Calculated properties

At the HSE06 level, CsPO3 (cesium metaphosphate) (Pnma) shows a net spin moment of 0.00 μB/atom.
At the PBEsol level, Heusler Ni2ZrIn shows a net spin moment of 0.00 μB/atom.
According to r2SCANh, Ca1 O6 Pb1 Zr2 (P1) has a net spin moment of 0.00 μB/atom.
At the r²SCAN level, As1 N3 Th3 (R-3) shows a net spin moment of 0.00 μB/atom.
At the vdW-DF-cx level, Bi1 In3 Te2 (I4/mmm) shows a net spin moment of 0.00 μB/atom.
At the r²SCAN level, Ni2 Sc2 Sn1 (P4/mbm) shows a net spin moment of 0.00 μB/atom.
At the r²SCAN level, Cs1 F3 O1 V1 (Pbam) shows a net spin moment of 0.00 μB/atom.
According to r2SCAN+rVV10, S1 Sb2 Te2 (R-3m) has a net spin moment of 0.00 μB/atom.
According to r²SCAN, La3 Ni1 Zn3 (Imm2) has a net spin moment of 0.00 μB/atom.
According to r²SCAN, MnGeO3 (Pnma) has a net spin moment of 0.00 μB/atom.
According to r²SCAN, Mg3TeO6 (magnesium orthotellurate) (R-3) has a net spin moment of 0.00 μB/atom.
According to r²SCAN, Fe3Ir4 (I4/mmm) (remark: the magnetic order is undecided) has a net spin moment of 0.40 μB/atom.
According to r²SCAN, Ca3 P4 Si2 (P21/c) has a net spin moment of 0.00 μB/atom.
According to r²SCAN, ZrPtSn (P-62m) has a net spin moment of 0.00 μB/atom.
At the r²SCAN level, Ba1 Ge2 Rh2 (P21/c) shows a net spin moment of 0.00 μB/atom.
According to r²SCAN, TiS (titanium(II) sulfide) (P-6m2) has a net spin moment of 0.00 μB/atom.
At the r²SCAN level, Ta3CoAl2C (Fd-3m) shows a net spin moment of 0.00 μB/atom.
At the HSE06+D3 level, PbTiO3 (R-3) shows a net spin moment of 0.00 μB/atom.
According to r²SCAN, T2-MgAl2C2 has a net spin moment of 0.00 μB/atom.
At the r2SCAN+U level, O8 Si2 V3 (Pc) shows a net spin moment of 0.00 μB/atom.
At the r²SCAN level, Al1 Hf4 N3 (P63/mmc) shows a net spin moment of 0.00 μB/atom.
According to r2SCAN0, CaZrO3 (R3c) has a net spin moment of 0.00 μB/atom.
According to r²SCAN, rock-salt yttrium monophosphide has a net spin moment of 0.00 μB/atom.
At the r²SCAN level, Ag1 As1 Sr1 (P63/mmc) shows a net spin moment of 0.00 μB/atom.
According to r²SCAN, Ba1 Ni1 Sn3 (I4mm) has a net spin moment of 0.00 μB/atom.
At the r²SCAN level, Ir1 La1 Ni1 O6 (P1) (remark: the magnetic order is undecided) shows a net spin moment of 0.00 μB/atom.
At the r²SCAN level, Cs3 In1 O3 (P21/c) shows a net spin moment of 0.00 μB/atom.
According to r²SCAN, Mn2 Pd3 (Cmcm) has a net spin moment of 0.00 μB/atom.
Measurements on MnPt3 (Pm-3m) find a saturation moment per atom of 1.01 μB. At the r²SCAN level, L12 MnPt3 (Pm-3m) shows a net spin moment of 1.14 μB/atom.
According to vdW-DF3-opt2, Ga2 Se5 (C2) has a net spin moment of 0.00 μB/atom.
At the r²SCAN level, As1 Ca2 I1 (R-3m) shows a net spin moment of 0.00 μB/atom.
At the r²SCAN level, ordered Mg0.25Cd0.25Zn0.5Se (I-4) shows a net spin moment of 0.00 μB/atom.